Calculated properties

formula; symmetry; system; method; volume [Å³ per atom]; experiment
BaAg2O2; I41/amd; -; MACE-MPA-0 (machine-learned potential); 19.7; -
MnCo3; Pm-3m; -; HSE06; 12.4; -
MgHgIrCu3; R3m; -; r2SCAN+rVV10; 14.6; -
In2AlGa3P6; P1, No. 1; -; PBEsol; 21.8; -
cubic perovskite SrSiO3; -; at 15 GPa; HSE06; 9.2; SrSiO3 (C2/c) at ambient pressure: volume = 14.92 Å³/atom (293 K, diffraction)
Sn3SiS8; P-4, No. 81; -; PBEsol; 26.0; -
YHfAs; P4/nmm; -; PET-MAD-S 1.6 (machine-learned potential); 22.0; -
TaRu5Si4; P4/mmm; at 4 GPa; SCAN+rVV10; 12.6; -
FeB-type HfSi; -; -; LDA; 16.3; volume = 16.97 Å³/atom (diffraction)
ScInCl4Br2; C2; -; HSE06+D3; 29.0; -
Sr2NbO4; I4/mmm; -; HSE06; 14.5; -
Y10PN; P2/m, No. 10; +3% biaxial strain in the (001) plane; PBEsol; 28.8; -